Within r2SCAN meta-GGA, CsGeSbBr6 in P312 (remark: doubtful) is found to have a direction-averaged hole mass m_h (harmonic mean) of 4.510 mₑ. Within rev-vdW-DF2, C8H22N2O20 in P-1 (P = 3 GPa) (remark: doubtful) is found to have a direction-averaged hole mass m_h (harmonic mean) of 2.685 mₑ. Within r2SCAN meta-GGA, Ba4CdO5 in I4/m (remark: doubtful) is found to have a direction-averaged hole mass m_h (harmonic mean) of 2.521 mₑ. FrCrTe2 in R-3m was studied in MS2 (remark: doubtful), where its direction-averaged hole mass m_h (harmonic mean) equals 0.378 mₑ. Sr4PBiS in I4mm (P = 1 GPa) was studied in GLLB-SC, where its direction-averaged hole mass m_h (harmonic mean) equals 0.587 mₑ. Within DFT-LDA, PbFCl-type lanthanum sulfofluoride (+1% biaxial (001) strain at constant perpendicular cell length) is found to have a direction-averaged hole mass m_h (harmonic mean) of 1.149 mₑ, a strain energy of 2.820 meV/atom and a ⟨σ_∥⟩ (tension positive) of 2.416 GPa. Ga3AlSe2S2 in P3m1 was studied in r2SCAN+D3(BJ), where its direction-averaged hole mass m_h (harmonic mean) equals 0.460 mₑ. Within DFT-LDA, lithium thioantimonate(III) in R-3 (under biaxial strain of +2% in the (0001) plane) is found to have a direction-averaged hole mass m_h (harmonic mean) of 0.968 mₑ. Ge2H12Ga2N2 in P2_1/c was studied in rVV10, where its direction-averaged hole mass m_h (harmonic mean) equals 1.358 mₑ. Within mBJ, Ni2SiO4 in Fd-3m (-1.5% uniaxial strain along [111], other dimensions held) is found to have a direction-averaged hole mass m_h (harmonic mean) of 1.613 mₑ and a max. atomic spin moment m_s of 1.777 μB. Measurements on unstrained Ni2SiO4 (Pnma) find an ordered moment of 2.03 μB (for Ni, 2 K, neutron powder diffraction). Within r2SCAN meta-GGA, NaCrTe2 in P-3m1 is found to have a direction-averaged hole mass m_h (harmonic mean) of 0.405 mₑ, a Voigt–Reuss–Hill shear modulus of 24.71 GPa, a VRH Young's modulus of 61.20 GPa, an elastic stiffness constant C11 of 83.24 GPa, an elastic stiffness constant C12 of 23.75 GPa and an elastic stiffness constant C13 of 20.85 GPa. Within MGGAC, carbon diselenide in Pa-3 is found to have a direction-averaged hole mass m_h (harmonic mean) of 1.232 mₑ.